hexagonal Al2 Pt1 Ti6 [P-62m]; DFT-r2SCAN; volume: 16.8 Å³/atom
tetragonal B2 Pb1 Te4 [I422]; AM05 (remark: doubtful); electron effective mass m*: 0.44 m_e
orthorhombic In1 Mg2 Rh1 [Cmcm]; vdW-DF3-opt1; near-Fermi-level density of states (DOS, window half-width ≈ 0.2 eV): 0.439 states/eV per atom
monoclinic Sc2 Se2 Sn1 Te2 [C2], Imm2 ordering; DFT-PBEsol; volume: 27.3 Å³/atom
V2CoNiSi2 [P-4m2]; mBEEF; near-Fermi-level density of states (DOS, window half-width ≈ 0.2 eV): 0.526 states/eV per atom; maximum local spin moment: 0.638 μ_B
trigonal Ge3 Sn4 [P-3m1]; DFT-r2SCAN; formation energy: 0.26 eV per atom
Ca2CoNi3P4 [P-4m2]; BEEF-vdW (remark: doubtful: it includes the strain energy of another functional's geometry); formation energy: -0.74 eV per atom
L12 Cu₃Au [Pm-3m]; DFT (LDA); νH: 0.365; vL (polycrystal): 4.570 km s⁻¹; polycrystalline transverse sound velocity: 2.109 km s⁻¹; Debye temperature ΘD from the average sound velocity: 305.3 K; vs observed: Debye temperature = 284 K
orthorhombic vanadium monotelluride [Cmcm], [100] axis strained uniaxially by -1.2%; DFT-PBEsol; lattice parameter a: 4.156 Å; cell parameter along the b axis: 7.230 Å; unit cell dimension c: 5.503 Å; ρ: 7.172 g/cm3; mean nearest-neighbour distance: 2.759 Å; maximum first-shell V–neighbour separation r_max: 2.777 Å
monoclinic Se7 Sn5 [C2/m]; DFT-PBEsol; theoretical bandgap energy: 0.00 eV
orthorhombic Ge1 O8 Sn3 [Pmmm], (010) in-plane biaxial strain of +1%; DFT-r2SCAN; lattice parameter a: 3.164 Å; cell parameter along the b axis: 6.569 Å; unit cell dimension c: 6.730 Å; ρ: 6.610 g/cm3; mean nearest-neighbour distance: 1.999 Å; shortest O–X distance (X in the first shell): 1.926 Å
cubic Fe1 O6 Sr2 Zn1 [Fm-3m], at p = 9 GPa; TM; near-Fermi-level density of states (DOS, window half-width ≈ 0.2 eV): 0.475 states/eV per atom; spin polarisation near the Fermi level: -64.89 %; maximum local spin moment: 2.287 μ_B
tetragonal Ga3 Ni1 [P4₂/mnm]; DFT-PBEsol; volume: 15.7 Å³/atom
tetragonal Cd1 Mg1 S2 [P-4m2]; DFT-PBEsol; incompressibility: 60 GPa
C4H10O [P1], at 3 GPa; rVV10; maximum first-shell C–neighbour separation r_max: 1.104 Å
orthorhombic Hf1 La2 Li2 Pt4 Zr1 [C222]; r²SCAN+SOC; volume: 20.9 Å³/atom
TiNiPt2AlGa [Pmm2], Pmm2 order with 50% unlike pairs; DFT-r2SCAN; ρ: 11.59 g/cm3; mean nearest-neighbour distance: 2.573 Å; lattice parameter a: 3.820 Å; cell parameter along the b axis: 3.947 Å; unit cell dimension c: 22.55 Å
orthorhombic As1 W1 [Pnma]; OFR2; near-Fermi-level density of states (DOS, window half-width ≈ 0.2 eV): 0.453 states/eV per atom
monoclinic C₁₂H₂₀CoN₂O₁₂ [C2/m], at p = 0.5 GPa; optB88-vdW; maximum local spin moment: 2.658 μ_B
tetragonal O6 Ta2 V1 [P4₂/mnm], (100) in-plane biaxial strain of -1%; DFT-r2SCAN (remark: not the ground state); unit cell dimension c: 9.034 Å; ρ: 8.172 g/cm3; mean nearest-neighbour distance: 1.995 Å; shortest O–X distance (X in the first shell): 1.976 Å; maximum first-shell O–neighbour separation r_max: 2.102 Å; strain along the (100) plane normal: 1.233 %; vs observed: unstrained O6 Ta2 V1 (P42/mnm): a = 4.667, c = 9.129 Å (diffraction)
cubic Cl6 Hf1 Ti1 [Fm-3m]; SevenNet-l3i5 (machine-learned potential); incompressibility: 43 GPa
tetragonal Pt6 Sb1 Zn1 [P4/mmm], (001) in-plane biaxial strain of +2.4%; PET-OMat-S (machine-learned potential); E(ε) − E(0): 9.149 meV per atom; direction-averaged in-plane stress σip (positive for tension): 3.539 GPa
tetragonal Ca1 N1 O2 Sb1 [I4/mcm]; LAK; volume: 12.3 Å³/atom
UNi4Al [F-43m], +1% biaxial strain in the (001) plane; DFT-r2SCAN; near-Fermi-level density of states (DOS, window half-width ≈ 0.2 eV): 1.247 states/eV per atom; E(ε) − E(0): 1.775 meV per atom; direction-averaged in-plane stress σip (positive for tension): 2.086 GPa